Simulation summary

| formula | symmetry | case | functional | remark | result | observed |
|---|---|---|---|---|---|---|
| open-framework Si (Si24) | Cmcm | +0.5% biaxial strain in the (010) plane | DFT (LDA) | - | min. optical phonon freq. at Γ (imag. as negative) 55.75 1/cm | - |
| Fe2RuOsP8 | #12 | +1% [001] uniaxial strain | DFT-HSE06 | - | theoretical direct gap Eg,dir 1.528 eV; strain energy 2.007 meV/atom; stress along the uniaxial loading direction (positive for tension) 4.764 GPa | - |
| TiZr3N4O2 | #38 | - | r2SCAN+D3(BJ)-ATM | - | highest Gamma-point phonon wavenumber of the calculated cell 859.4 1/cm; excess enthalpy over a mechanical mixture of I4/mmm Zr2N2O and I4/mmm Ti2N2O 24.59 meV/atom | - |
| CsNaPH | P3m1 | at 1 GPa | DD-r2SCANH | - | theoretical band gap 2.84 eV | - |
| PtCs2F4Cl2 | #139 | - | TPSS | doubtful: it includes the strain energy of another functional's geometry | heat of formation -1.85 eV atom⁻¹ | - |
| Ga2InYN4 | #82 | biaxial ε∥ = -1.2%, (001) plane | DFT-r2SCAN | - | strain energy 1.619 meV/atom; half-trace of the in-plane stress tensor (compression negative) -1.594 GPa | - |
| α-NaFeO2-type SrHfN2 | R-3m | - | DFT-r2SCAN | - | unit-cell edge length a 3.336 angstrom; c 17.71 angstrom; crystal density 8.586 g/cm³; mean nearest-neighbour distance 2.345 angstrom | a = 3.345, c = 17.678 Å (powder X-ray diffraction) |
| cubic K2CsSb | - | biaxial ε∥ = -2%, (001) plane | DFT-r2SCAN | - | strain energy 2.783 meV/atom; half-trace of the in-plane stress tensor (compression negative) -0.538 GPa | - |
| RbSbO2 | C2/c | - | LAK | - | theoretical direct gap Eg,dir 2.645 eV | - |
| Ru3WNbTa | #6 | - | SG4 | - | heat of formation -0.16 eV atom⁻¹ | - |
| HfSnSi2O8 | #12 | - | DFT-r2SCAN | - | speed of sound (shear waves, polycrystal) 4.619 km s⁻¹; Debye temperature derived from elastic moduli 711.0 K | - |
| Sc2SiGeSe6 | #146 | biaxial ε∥ = -1.5%, (0001) plane | rVV10 | without LO-TO splitting | ω_max(Γ) 431 1/cm | - |
| HfPdCoSi2 | I-4m2 | - | DFT-PBEsol | - | V/N 14.2 Å^3/atom | - |
| La3CoAl3Si2 | P-62m | - | DFT-r2SCAN | - | heat of formation -0.58 eV atom⁻¹ | - |
| Ca2Ba2IBr7 | #8 | keeping the Sr2Ca2IBr7 lattice | PET-OMat-S+D3(BJ) (machine-learned potential) | - | min. optical phonon freq. at Γ (imag. as negative) 18.54 1/cm | - |
| GaAl3AsBi3 | #156 | - | DFT-r2SCAN | - | electronic DOS in a window of about ±0.2 eV centered on the Fermi energy 0.055 states/eV per atom | - |
| Zn3Pb3Te5Se | #8 | - | SCAN0 | - | theoretical band gap 1.66 eV | - |
| orthorhombic Cu2GeSe3 | - | biaxial ε∥ = +1%, (010) plane | WC | - | electronic DOS in a window of about ±0.2 eV centered on the Fermi energy 0.176 states/eV per atom | - |
| GaNi6As | #123 | - | DFT-HSE06 | doubtful: it includes the strain energy of another functional's geometry | heat of formation -0.22 eV atom⁻¹ | - |
| CdAu2SiSe2Te2 | #5 | - | SevenNet-0+D3(BJ) (machine-learned potential) | - | Hill shear modulus 8.93 GPa; aggregate Young's modulus Y (VRH) 25.03 GPa; Voigt-Reuss-Hill Poisson ratio ν_VRH 0.401; aggregate compressional wave velocity VP 2.667 km s⁻¹; speed of sound (shear waves, polycrystal) 1.085 km s⁻¹; Debye temperature derived from elastic moduli 123.6 K | - |
| Al2InZn2 | #139 | - | MS-B86bl | - | V/N 18.5 Å^3/atom | - |
| zinc-blende InP | F-43m | +3.6% shear strain between [110] and [001] | DFT-r2SCAN | - | mean nearest-neighbour distance 2.544 angstrom; distance from indium to the closest atom in its first coordination shell 2.544 angstrom; d_max from In to its first coordination shell 2.573 angstrom | - |
| ZrTaAlC | P63mc | - | DFT-PBEsol | - | min. optical phonon freq. at Γ (imag. as negative) 64.45 1/cm; basal-plane resistivity due to electron-phonon scattering at 300 K 16.12 μΩ cm; 300 K lattice-scattering resistivity along c 18.20 μΩ cm; EPC constant λ 0.219; electronic MFP λe (T = 300 K) 12.12 nm | - |
| Lu2BrClI4 | #6 | - | r2SCAN+rVV10 | doubtful: it includes the strain energy of another functional's geometry | excess enthalpy over a mechanical mixture of P21/m LuBrI2 and P21/m LuClI2 3.668 meV/atom | - |